Computed values

DSH gives Mg2Cd3S4Se [R3m, No. 160] (biaxial ε_∥ = +1.5%, (10-10) plane) a calculated minimum vertical band gap of 2.575 eV.
r2SCAN gives CaPdAuP2 [I-4m2, No. 119] a theoretical density of 7.591 g/cm³, an average distance from each atom to its closest neighbor of 2.519 Å, a lattice constant a of 4.218 Å, a cell length c of 9.967 Å and a mean bond length between the Au site and its 4 nearest neighbours of 2.533 Å.
TM predicts that Pd6Au2CdAg3 [I4mm, No. 107] has an enthalpy of formation of -0.13 eV per atom.
PET-OMAD-S+D3(BJ) (machine-learned potential) predicts that As4Se3Te3 [Cm, No. 8] (biaxial ε_∥ = -2%, (100) plane) has an elastic strain energy of 4.873 meV/atom and an avg. in-plane stress (+ = tension) of -1.653 GPa.
PET-OMat-S (machine-learned potential) predicts that PdMn8 [I4/mmm, No. 139] (in the unit cell of PdNi8) (remark: without LO-TO splitting) has a highest phonon wavenumber at q = 0 (without LO–TO splitting) of 261 cm⁻¹.
HSE06 predicts that Rb2CrF4 [I4/mmm, No. 139] has an enthalpy of formation of -2.82 eV per atom.
MACE-MPA-0 (machine-learned potential) gives Cd4Se3Te [Cm, No. 8] a min. optical phonon freq. at Γ (imag. as negative) of 33.17 cm⁻¹.
r2SCAN gives Sc2Se [P6_3mc, No. 186] an enthalpy of formation of -1.15 eV per atom.
TM gives Ba3SeO6 [R-3, No. 148] (remark: doubtful) a hole effective mass (harmonic mean over directions) of 8.464 m_0.
HSE06 gives SrCu2GaSn [Imm2, No. 44] a volume per atom of 21.0 Å3/atom.
MACE-MPA-0+D3(BJ) (machine-learned potential) gives N (nitrogen) [C222_1, No. 20] (under 3 GPa pressure) (remark: without LO-TO splitting) a highest phonon wavenumber at q = 0 (without LO–TO splitting) of 2440 cm⁻¹. In experiments on N2 (Pa-3) at ambient pressure, the highest zone-centre phonon is 2328 cm⁻¹ (Raman).
PET-MAD-S 1.6 (machine-learned potential) gives VMoSi2 [Pmm2] (remark: doubtful: it relaxed to a cell whose proportions differ from the given one's by over 8%) a volume per atom of 13.6 Å3/atom.